At the DFT (PBEsol) level, MgLa2TiO6 [R-3] shows a V/N of 12.0 A^3/atom. Experimentally, MgLa2TiO6 (P21/c) has a volume of 12.10 Å³/atom (diffraction).
At the MS0 level, Pt2CdZn [Pmmm] shows a V/N of 15.3 A^3/atom. In the lab, Pt2CdZn (P4/mmm) shows a volume of 15.22 Å³/atom (diffraction).
According to SevenNet-l3i5 (machine-learned potential), CoRh2Au [#119] has a V/N of 14.4 A^3/atom.
At the r2SCAN meta-GGA level, Lu2BiSbO6 [#146] ((0001) in-plane biaxial strain of +1%) (remark: doubtful) shows a V/N of 16.9 A^3/atom.
At the PET-OMat-S (machine-learned potential) level, Cd3HgTl4Cl4 [I-42m] shows a V/N of 32.0 A^3/atom.
At the r2SCAN meta-GGA level, In5As2Sb3 [#160] shows a V/N of 32.5 A^3/atom.
At the r2SCAN meta-GGA level, LiTiIrSn [#216] shows a V/N of 15.4 A^3/atom.
According to OFR2, fluorite-type PtAl2 [Fm-3m] (-3.6% uniaxial strain along [001]) has a V/N of 16.9 A^3/atom. Measurements on unstrained PtAl2 (Fm-3m) find a volume of 17.20 Å³/atom (diffraction).
At the PET-OMat-S (machine-learned potential) level, Ti4WIn3 [#123] shows a V/N of 18.7 A^3/atom.
According to PET-OMAD-S (machine-learned potential), Y3GaSe2 [Immm] (+1% biaxial strain in the (001) plane) has a V/N of 24.0 A^3/atom.
According to DFT (PBEsol), ScZn3InO6 [#160] (under 4 GPa) has a V/N of 12.0 A^3/atom.
According to PET-OMat-S (machine-learned potential), Ta2NbN3 [#46] has a V/N of 11.6 A^3/atom.
At the r2SCAN meta-GGA level, BaSr2ZnSi2O8 [#164] shows a V/N of 13.2 A^3/atom.
At the PET-OMAD-S (machine-learned potential) level, MoAs2 [P-6m2] shows a V/N of 18.5 A^3/atom. In the lab, MoAs2 (C2) shows a volume of 16.77 Å³/atom (diffraction).
According to r2SCAN meta-GGA, Sr2AlNbO6 [#225] ((110) in-plane biaxial strain of +1%) has a V/N of 12.0 A^3/atom.
At the DFT-LDA level, Hf2Zr3MoN6 [#189] shows a V/N of 11.1 A^3/atom.
At the rigid-ion Morse (force field) level, delafossite ScCuO2 [R-3m] (-3.6% uniaxial strain along [0001]) shows a V/N of 12.6 A^3/atom. In the lab, unstrained ScCuO2 (R-3m) shows a volume of 12.75 Å³/atom (diffraction).
According to r2SCAN meta-GGA, Li2CdSnSe4 [#121] has a V/N of 26.1 A^3/atom. When Li2CdSnSe4 (Pna21) is measured, the volume is 25.80 Å³/atom (293 K, diffraction).
According to AM05, Ga2AlSbAs2 [C222] has a V/N of 20.2 A^3/atom.
According to DFT-LDA, Cd2SPo [I-42d] has a V/N of 28.9 A^3/atom.
At the DFT (PBEsol) level, Al7As4Sb3 [#160] shows a V/N of 25.5 A^3/atom.
According to r2SCAN meta-GGA, FrAu2CuSe2 [#12] (under uniaxial strain of +2% in the [010] direction) has a V/N of 32.5 A^3/atom.
At the SevenNet-l3i5 (machine-learned potential) level, ZnAlGaSe3Te [P1] shows a V/N of 26.8 A^3/atom.
According to HSE06 hybrid DFT, LaNi2SbAs [#63] has a V/N of 18.6 A^3/atom.
At the HSE06 hybrid DFT level, ScRh2Si2 [#69] shows a V/N of 15.2 A^3/atom.
At the DFT (PBEsol) level, InScO3 [#161] shows a V/N of 12.1 A^3/atom.
At the DFT (PBEsol) level, Ba2SrCa7Zn2 [#107] shows a V/N of 38.0 A^3/atom.
According to DFT (PBEsol), HfCo2Au [P4/mmm] has a V/N of 13.8 A^3/atom.
At the DFT-LDA level, CdI2-type SiS2 shows a V/N of 17.4 A^3/atom. As measured, SiS2 (I-42d) has a volume of 21.34 Å³/atom (diffraction).
At the SCAN level, RuPdNi2Si2 [#99] shows a V/N of 12.0 A^3/atom.
According to r2SCAN meta-GGA, Zr2TaRu6In3 [#65] has a V/N of 16.6 A^3/atom.
At the N12 level, CuIrS2 [#11] (remark: doubtful) shows a V/N of 18.0 A^3/atom.